Simulation summary

Q: What does PBEsol give for CaAuAs [P63/mmc, hexagonal] ((10-10) biaxial strain, ε = -1%)?
A: The lattice constant c is 7.780 Å, the D_calc is 8.017 g/cc, the average nearest-neighbor distance is 2.743 Å, the min. Au–1NN distance is 2.527 Å, the largest Au–ligand distance in the first coordination shell is 2.532 Å and the ε_zz (z normal to the (10-10) plane) is 0.700 %.
Experimentally, unstrained CaAuAs (hexagonal, P63/mmc) has a = 4.378, c = 7.939 Å (powder XRD).

Q: What does PBEsol give for Ba3ZrTi2O9 [P4/mmm, tetragonal] ((100) biaxial strain, ε = +1.5%)?
A: The lattice constant c is 12.25 Å, the D_calc is 6.078 g/cc, the average nearest-neighbor distance is 2.167 Å, the min. Ba–1NN distance is 2.809 Å, the largest Ba–ligand distance in the first coordination shell is 2.991 Å and the ε_zz (z normal to the (100) plane) is -0.879 %.